{"compound": "ordered In0.5Al1.5NAs", "space_group": "P3m1", "method": "r2SCAN-L", "electronic DOS in a window of about ±0.2 eV centered on the Fermi energy [states/eV per atom]": 0.085}
{"compound": "PtSn2S4Se2", "space_group": "C2/m", "system": "biaxial ε∥ = +1%, (100) plane", "method": "PET-OMat-S+D3(BJ) (machine-learned potential)", "min. optical phonon freq. at Γ (imag. as negative) [cm^-1]": 54.17}
{"compound": "Sn2HfO6", "space_group": "P-31m", "system": "ε_[0001] = -1.2%, uniaxial", "method": "HSE06", "calculated E_gap [eV]": 4.82}
{"compound": "NiCo2Al", "space_group": "P4/mmm", "method": "rVV10", "net magnetic moment μ [μB per atom]": 0.71}
{"compound": "Ir4YCa", "space_group": "F-43m", "system": "biaxial ε∥ = +2%, (001) plane", "method": "PBEsol", "volume [Å³/atom]": 17.8}
{"compound": "Y2S2Te", "space_group": "P-3m1", "method": "PBEsol", "average electron effective mass [m_0]": 0.60}
{"compound": "ordered InAs0.25P0.25Sb0.5", "space_group": "Cm", "system": "+1.2% [010]/[100] shear strain", "method": "optB88-vdW", "calculated E_gap [eV]": 0.00}
{"compound": "La4Se3O4", "space_group": "Amm2", "method": "r2SCAN+D3(BJ)-ATM", "calculated smallest valence-to-conduction band gap at the same k-point [eV]": 1.677, "experiment": "band gap = 1.9 eV (powder, diffuse reflectance)"}
{"compound": "MnHgCd2S4", "space_group": "R3m", "method": "PBEsol", "remark": "not the ground state", "electronic DOS in a window of about ±0.2 eV centered on the Fermi energy [states/eV per atom]": 0.024, "electron spin polarization in an energy window around EF [%]": 75.74, "maximum local spin moment [Bohr magnetons]": 4.210}
{"compound": "Ag3ZnPt4La2", "space_group": "C222", "system": "biaxial ε∥ = -2%, (100) plane", "method": "HSE06", "volume [Å³/atom]": 20.3}
{"compound": "Sb2Se2Te", "space_group": "R-3m", "system": "+3% shear strain between [11-20] and [0001]", "method": "HSE06+D3", "calculated E_gap [eV]": 0.83}
{"compound": "BeMg3S2Se2", "space_group": "R3m", "method": "r2SCAN+D3(BJ)", "volume [Å³/atom]": 21.9}
{"compound": "LaLuY2O6", "space_group": "Pm", "system": "+0.5% uniaxial strain along [100]", "method": "r2SCAN", "strain-induced change in total energy [meV/atom]": 0.133, "σ (uniaxial, tension positive) [GPa]": 0.609}
{"compound": "ordered Mo0.25W0.75", "space_group": "Immm", "system": "lattice fixed to that of TaW3", "method": "rev-vdW-DF2", "electronic DOS in a window of about ±0.2 eV centered on the Fermi energy [states/eV per atom]": 0.498, "average band velocity magnitude at EF [10⁵ m/s]": 7.029}
{"compound": "PtMo", "space_group": "P4/mmm", "method": "HISS", "remark": "without LO-TO splitting", "highest Γ-point phonon frequency [cm^-1]": 203}
{"compound": "PdCo5", "space_group": "P-3m1", "system": "P = 10 GPa", "method": "MVS", "net magnetic moment μ [μB per atom]": 1.58}